First-principles data

Crystal	Symmetry	Case	Functional	Remark	Volume [Å³ per atom]	measured
silicon dioxide (SiO2)	P21/c	biaxially strained by -2.4% in the (001) plane	r²SCAN	-	13.8	unstrained SiO2 (P3121): volume 12.62 Å³/atom (diffraction)
In2Ga3As3Sb2	R3m	-	PET-OMat-S (machine-learned potential)	-	28.7	-
SnAuCu	I4/mmm	+4.5% [110] uniaxial strain	MS0	-	17.7	-
Ga4N2PAs	R3m	-	MACE-MPA-0 (machine-learned potential)	-	16.7	-
Mg2SiTe4	I-42m	-	PBEsol	-	33.6	-
AlBiSb2S6	R3m	-	r2SCAN+D3(BJ)	-	23.1	-
PbK2SeTe	P21/m	-	PET-OMat-S+D3(BJ) (machine-learned potential)	-	40.0	-
MgBa4Te5	R-3m	-	r²SCAN	-	40.1	-
Al3Ru2	I4/mmm	-	PET-MAD-S 1.6 (machine-learned potential)	-	13.6	-
AlWSrBaO6	F-43m	-	PBEsol	-	11.9	-
GeSiC2	P-6m2	at 3 GPa	rev-vdW-DF2	-	13.8	-
ScYCa4Se6	C2/m	-	r2SCAN-L	-	24.2	-
germanium(IV) sulfide (GeS2)	I4/mcm	-	r2SCAN0	-	19.1	GeS2 (I-42d): volume 22.88 Å³/atom (diffraction)
Al3Ga2P2As3	R3m	-	r²SCAN	-	21.8	-
V4HfSe10	P-3m1	-	r2SCAN+rVV10	-	21.3	-
SiGe5	Imm2	-	HSE06	-	22.4	-
TiSi2Se6	P-31m	-	PBEsol	-	20.1	-
AlRhI6	C2	-	HSE06+D3	-	35.0	-
ZrSnO4	Cmmm	-	SevenNet-l3i5 (machine-learned potential)	-	13.0	-
Hg3As2I2	C2/m	at 3 GPa	r2SCAN+D3(BJ)+SOC	-	28.1	-
CuTiZr2	P4/mmm	biaxially strained by +1% in the (100) plane	PBEsol	-	18.3	-
V3Ta2	Fmmm	-	HSE06	-	15.2	-
VTiI6	P-31m	-	rVV10	not the ground state	35.4	-
Au2KCs3P2	Pm	-	PBEsol	-	32.1	-